| crystal | space group | system | theory | remark | result | measured |
|---|---|---|---|---|---|---|
| FeLiF4 | No. 65 | +1.6% uniaxial strain along [100] | r2SCAN meta-GGA | - | net moment 0.00 μB/atom | - |
| ordered GaAs0.5Sb0.5 | No. 25 | - | r2SCAN meta-GGA | - | shear modulus (Hill average) 39.16 GPa; Young's modulus (Hill average) 96.85 GPa; Poisson's ratio (Hill average) 0.236; Vickers hardness (empirical estimate) 5.913 GPa; longitudinal speed of sound in a polycrystal 4.571 km/s; transverse speed of sound in a polycrystal 2.685 km/s | - |
| MgHg2Sn2Se5 | R3m | - | HSE06 hybrid DFT | - | calculated band gap 0.00 eV | - |
| Ga2AuLa | No. 166 | -1.5% biaxial strain in the (0001) plane | WC | - | density of states within about 0.2 eV of the Fermi level 0.505 states/eV per atom; mean Fermi velocity 5.418 10⁵ m/s | - |
| Y2ZnIn | Fm-3m | +1.5% biaxial strain in the (110) plane, other dimensions held | GGA-PBEsol | - | lowest optical phonon at the zone centre (negative if imaginary) 98.31 cm⁻¹ | - |
| MoV3Se2Te6 | No. 156 | - | DFT-LDA | doubtful: it includes the strain energy of another functional's geometry | energy of formation -0.37 eV/atom | - |
| BiZnCl | No. 63 | - | r2SCAN+D3(BJ) | - | energy of formation -0.57 eV/atom | - |
| Fe2Ag2SeTe3 | No. 5 | - | r2SCAN meta-GGA | not the ground state | density of states within about 0.2 eV of the Fermi level 0.596 states/eV per atom; spin polarisation near the Fermi level -8.44 %; largest spin moment on one atom 3.559 μB | - |
| YNaO2 | No. 194 | - | DFT-LDA | - | volume 13.4 Å³/atom | YNaO2 (C2/c): volume 13.62 Å³/atom (diffraction) |
| W3PN2 | R32 | - | GGA-PBEsol | - | density of states within about 0.4 eV of the Fermi level 0.553 states/eV per atom; shear modulus (Hill average) 52.94 GPa; Young's modulus (Hill average) 149.2 GPa; highest zone-centre vibration of the computed cell 517.2 cm⁻¹; Poisson's ratio (Hill average) 0.409; longitudinal speed of sound in a polycrystal 4.889 km/s | - |
| NiAs-type NbS | P63/mmc | -1.5% biaxial strain in the (10-10) plane | HSE06 hybrid DFT | - | volume 15.0 Å³/atom | unstrained NbS (P63/mmc): volume 15.42 Å³/atom (diffraction) |
| AgLaO | No. 129 | - | BLYP | doubtful: the gap is so narrow that the bands may be crossed or inverted | calculated smallest direct gap 0.283 eV | - |
| AgPdRb2F6 | No. 225 | - | SevenNet-l3i5 (machine-learned potential) | - | volume 17.2 Å³/atom | - |
| SnPAsO6 | P312 | - | MACE-MPA-0 (machine-learned potential) | - | bulk modulus 123 GPa | - |
| BeCN2 | No. 119 | +4.5% biaxial strain in the (001) plane | r2SCAN meta-GGA | - | volume 10.2 Å³/atom | - |
| CaAlBiO | P63mc | - | GGA-PBEsol | - | elastic constant C13 25.58 GPa; elastic constant C33 80.61 GPa; elastic constant C44 27.08 GPa; Poisson's ratio (Hill average) 0.257; longitudinal speed of sound in a polycrystal 4.063 km/s; transverse speed of sound in a polycrystal 2.324 km/s | - |
| Sn2ZrHfSe4Te4 | No. 12 | - | rVV10 | - | energy of formation -0.55 eV/atom | - |
| InHfMg2 | No. 12 | - | r2SCAN meta-GGA | - | lattice constant a 6.116 Å; lattice constant b 6.112 Å; lattice constant c 4.497 Å; density 6.755 g/cm³; mean distance to the nearest neighbour 3.056 Å; mean distance from Hf to its 12 nearest neighbours 3.098 Å | - |
| BaNa2SiS4 | No. 121 | - | PET-OMAD-S+D3(BJ) (machine-learned potential) | - | volume 23.0 Å³/atom | - |
| GaPTe2Se2 | No. 1 | - | PET-OMAD-S (machine-learned potential) | doubtful: it relaxed to a cell whose proportions differ from the given one's by over 8% | bulk modulus 20 GPa | - |
| ZnGaAlS2O2 | C2 | -1% biaxial strain in the (001) plane | r2SCAN meta-GGA | without LO-TO splitting | top optical phonon 716 cm-1 | - |
| AlGa4P4Sb | No. 44 | - | PBEsol+D3(BJ) | - | mean electron mass 0.18 m_e | - |
| Mg2SrWO6 | C2/m | - | r2SCAN meta-GGA | - | mean electron mass 1.04 m_e | - |
| Tl2Li3Br5 | No. 12 | +0.5% biaxial strain in the (001) plane | optB88-vdW | - | energy relative to the unstrained cell 0.167 meV/atom; mean in-plane stress, positive in tension 0.191 GPa | - |
| CdHg3SSeTe2 | Cm | - | GGA-PBEsol | - | bulk modulus 48 GPa | - |
| Ni2ZrAs2 | No. 164 | - | vdW-DF-cx | - | energy of formation -0.58 eV/atom | - |
| InSbO4 | No. 216 | - | vdW-DF2 | - | energy of formation -0.90 eV/atom | - |
| Ga4Mg2Ca | No. 139 | - | PET-MAD-S 1.6 (machine-learned potential) | without LO-TO splitting | top optical phonon 335 cm-1 | - |
| ordered Si0.5Sn0.5 | No. 186 | - | MACE-MPA-0 (machine-learned potential) | without LO-TO splitting | top optical phonon 307 cm-1 | - |
| AgNiLa2 | No. 123 | - | WC | - | density of states within about 0.2 eV of the Fermi level 1.120 states/eV per atom; mean Fermi velocity 3.560 10⁵ m/s | - |
| InGaAsSb | Pmn21 | - | HSE06 hybrid DFT | - | calculated band gap 0.00 eV | - |
| Cu3Rh2 | No. 166 | on the lattice of Au2Cu3 | LDA (VWN) | - | net moment 0.34 μB/atom | - |